Computed values

| formula | symmetry | case | lab value | method | remark | V/N [Å³/atom] |
|---|---|---|---|---|---|---|
| SnWO5 | I4mm | - | - | MACE-MPA-0 (machine-learned potential) | - | 19 |
| ZnSnO3 | C2/m | -1% uniaxial strain along [010] | - | PET-OMat-S (machine-learned potential) | - | 13 |
| NbMo3C2N2 | Pm | -2.4% biaxial strain in the (010) plane | - | BLYP | - | 11 |
| PdNiAg2 | Pmmm | -0.8% biaxial strain in the (010) plane | - | EAM (force field) | - | 15 |
| HfTiNb2Si4 | Pm | -0.75% biaxial strain in the (100) plane | - | r2SCAN | - | 15 |
| Cd4ZnS3Te2 | I4mm | - | - | LDA | - | 22 |
| TiWN2 | R-3m | - | - | PBE | - | 10 |
| Cu3Au-type PtCu3 | - | - | - | revPBE | - | 13 |
| Fe2Pt3AuNi2 | Pmm2 | - | - | SevenNet-0 (machine-learned potential) | - | 14 |
| YAl4N5 | I4/mmm | - | - | PBEsol | - | 10 |
| Nb4Te3 | R-3m | - | - | PBE | - | 22 |
| CdTaVO6 | P-1 | - | - | LDA | - | 12 |
| Zn3TlPAs2 | P-6m2 | - | - | optB88-vdW | - | 23 |
| Al3V3N8 | P-6 | - | - | SevenNet-l3i5 (machine-learned potential) | - | 13 |
| Mn3WO6 | P-1 | - | Mn3WO6 (R-3): volume = 11.96 Å³/atom (diffraction) | PBE+U | - | 13 |
| tetragonal PbTiO3 | - | +2.4% uniaxial strain along [110] | unstrained PbTiO3 (P4mm): volume = 12.66 Å³/atom (90 K, diffraction) | PBEsol | - | 13 |
| CaCuS2 | P4/mmm | - | - | WC | - | 19 |
| Mg5STe4 | I4/mmm | - | - | vdW-DF-C09 | - | 25 |
| IrO2 | P42/mnm | +1% uniaxial strain along [001] | unstrained IrO2 (P42/mnm): volume = 10.68 Å³/atom (diffraction) | PBE | - | 11 |
| WCu | P4/mmm | -1% biaxial strain in the (001) plane | - | PBE | - | 14 |
| AgCo7O8 | R-3m | -1.5% uniaxial strain along [0001] | - | CHGNet 0.3.0 (machine-learned potential) | doubtful: it relaxed to a cell whose proportions differ from the given one's by over 8% | 10 |
| WRu11 | R32 | - | - | GFN1-xTB (tight binding) | - | 14 |
| Sr2TiRuO6 | I4/m | -0.5% biaxial strain in the (100) plane | - | MACE-MPA-0 (machine-learned potential) | - | 12 |
| Bi2InGaO6 | P-6m2 | at 3 GPa | - | WC | - | 14 |